Computed values

Experiment gives Fe (Fm-3m) a density of 7.65 g/cm³ (γ, fcc, high-temperature phase) and a = 3.647 Å (γ).
Task: estimate the DFT-PBE result for fcc Fe in Fm-3m (remark: not the ground state).
Answer: density 8.799 g/cm³, average nearest-neighbor distance 2.461 Å, lattice parameter a 3.480 Å and ⟨dNN⟩ (Fe site, 12-fold coordination) 2.461 Å

Task: estimate the DFT-PBEsol result for NbWMoSi6 in Fmm2.
Answer: density 7.293 g/cm³, average nearest-neighbor distance 2.615 Å, lattice parameter a 4.552 Å, lattice parameter b 7.931 Å, unit cell dimension c 13.65 Å and ⟨dNN⟩ (Nb site, 10-fold coordination) 2.637 Å

As measured, In (distorted ccp, I4/mmm) has a density of 7.31 g/cm³.
Task: estimate the DFT-PBE result for bcc indium (remark: doubtful).
Answer: density 6.940 g/cm³

Experimentally, CaTe (Fm-3m) has a density of 4.33 g/cm³ (B1) and a = 6.363 Å (powder, X-ray diffraction).
Q: What does DFT-r2SCAN give for rock-salt CaTe in Fm-3m?
A: The density is 4.270 g/cm³, the average nearest-neighbor distance is 3.195 Å, the lattice parameter a is 6.389 Å and the ⟨dNN⟩ (Te site, 6-fold coordination) is 3.195 Å.

Task: estimate the DFT-PBE result for CoAuC2 in Amm2.
Answer: density 8.473 g/cm³, average nearest-neighbor distance 1.713 Å, lattice parameter a 2.540 Å, lattice parameter b 6.234 Å, unit cell dimension c 6.929 Å and average distance from the Au site to the atoms in its nearest-neighbour shell 2.153 Å

Q: What does DFT-PBE give for AuCuCo2As2 in P-4m2?
A: The density is 10.02 g/cm³, the average nearest-neighbor distance is 2.411 Å, the lattice parameter a is 3.471 Å, the unit cell dimension c is 7.269 Å and the ⟨dNN⟩ (Co site, 9-fold coordination) is 2.612 Å.

Experimentally, ZrO2 (Pca21) has a = 5.26, b = 5.068, c = 5.077 Å (diffraction, on the paper's own axes). Experimentally, ZrO2 (phase not stated) has a density of 6.1 g/cm³ (structural zirconia ceramic).
Q: What does DFT-r2SCAN give for ZrO2 in Pca21?
A: The density is 5.979 g/cm³, the average nearest-neighbor distance is 2.071 Å, the lattice parameter a is 5.287 Å, the lattice parameter b is 5.076 Å, the unit cell dimension c is 5.100 Å and the ⟨dNN⟩ (Zr site, 7-fold coordination) is 2.167 Å.

Experiment gives SbAl (F-43m) a density of 4.26 g/cm³ (300 K).
Task: estimate the DFT-PBE result for SbAl in I4_1/amd.
Answer: density 5.297 g/cm³, average nearest-neighbor distance 2.890 Å, lattice parameter a 4.086 Å, unit cell dimension c 11.17 Å and ⟨dNN⟩ (Sb site, 12-fold coordination) 3.270 Å

Q: What does DFT-PBEsol give for KNa2AsO4 in I-42m?
A: The density is 3.102 g/cm³, the average nearest-neighbor distance is 1.990 Å, the lattice parameter a is 5.728 Å, the unit cell dimension c is 7.308 Å and the ⟨dNN⟩ (Na site, 4-fold coordination) is 2.286 Å.

Q: What does DFT-PBE give for Pt2GeSi in P4/mmm?
A: The density is 12.82 g/cm³, the average nearest-neighbor distance is 2.667 Å, the lattice parameter a is 2.989 Å, the unit cell dimension c is 7.118 Å and the ⟨dNN⟩ (Pt site, 13-fold coordination) is 2.850 Å.

Q: What does DFT-r2SCAN give for Ti3Ga in P4/mmm?
A: The density is 5.367 g/cm³, the average nearest-neighbor distance is 2.766 Å, the lattice parameter a is 3.167 Å, the unit cell dimension c is 6.581 Å and the ⟨dNN⟩ (Ti site, 14-fold coordination) is 2.968 Å.

Q: What does rev-vdW-DF2 give for SbB3N4 in C2/m?
A: The density is 3.945 g/cm³, the average nearest-neighbor distance is 1.538 Å, the lattice parameter a is 13.10 Å, the lattice parameter b is 2.637 Å, the unit cell dimension c is 10.51 Å and the angle between the a and c axes of the conventional cell is 102.8 degrees.